Computed values

compound; space group; system; measured; method; remark; result
AlOCl (aluminum oxychloride); Pca2_1; -; AlOCl (orthorhombic): formation enthalpy -793.3 kJ/mol, or -2.741 eV/atom (298 K); r2SCAN+rVV10; -; formation energy -2.66 eV per atom
CsNi2AuSe4; Cmmm; -; -; r2SCAN+rVV10; -; formation energy -0.49 eV per atom
Fe5O7; Cm; -; -; r2SCAN+U; the magnetic order is undecided; net magnetic moment 0.33 μB per atom
Li2KF3; Cmc2_1; -; -; r2SCAN; -; volume 12.6 Å³ per atom
BeB2C2; Pmmn; compare: elements; -; PBE; -; "volume in PBE 7.83 Å³ per atom; formation energy in PBE -0.097 eV per atom"
Al2ZnSrGe; I4mm; -; -; r2SCAN; -; formation energy -0.39 eV per atom
As2O3 (arsenic trioxide); C2; -; "As2O3 (arsenolite, Fd-3m): density 3.86 g/cm³ (298 K); As2O3 (arsenolite, Fd-3m): cohesive energy 4.1007 eV per atom (0 K)"; r2SCAN+rVV10; -; "density 3.68 g/cm³; energy above competing phases 31 meV/atom; cohesive energy 4.20 eV/atom"
VIrO4; I4_1md; -; -; HSE06; -; computed least direct gap 0.91 eV
VF4 (vanadium tetrafluoride); Cmce; -; VF4 (P21/c): volume 12.83 Å³/atom (diffraction); r2SCAN+U+rVV10; -; volume 11.9 Å³ per atom
Ti2Ba2O5; P4/mmm; -; -; r2SCAN; -; net magnetic moment 0.00 μB per atom
VMnO3F; Cc; -; -; r2SCAN+U; -; "largest atomic moment 4.01 μB; magnetisation 0.87 T; lead of parallel spins over the best other order 5 meV per magnetic atom"
CsLiSO4 (cesium lithium sulfate); P6_3; -; -; the Bethe-Salpeter equation (on r2SCAN's bands); -; "binding energy of the lowest singlet exciton by the Bethe-Salpeter equation 1.287 eV; separation of the lowest singlet from the first that isn't dark 0.000 meV; height of the lowest singlet exciton above the lowest triplet 145.0 meV"